With r2SCAN, we obtain for In3Ga4P3Sb4 (space group R3m) (at 4 GPa) a mean atomic volume of 26 Å³ per atom.
In the lab, Ti2S (Pnnm) shows a volume of 14.72 Å³/atom (diffraction). With LDA, we obtain for Ti2S (space group P63/mmc) a mean atomic volume of 15 Å³ per atom.
Measurements on unstrained SnS (Pnma) find a volume of 24.31 Å³/atom (diffraction). Calculations on beta-SnS (space group Cmcm) (+2% biaxial strain in the (010) plane) with PBEsol yield a mean atomic volume of 24 Å³ per atom.
With SG4, we obtain for Zr2Hf2S7Se (space group Cm, monoclinic) a mean atomic volume of 23 Å³ per atom.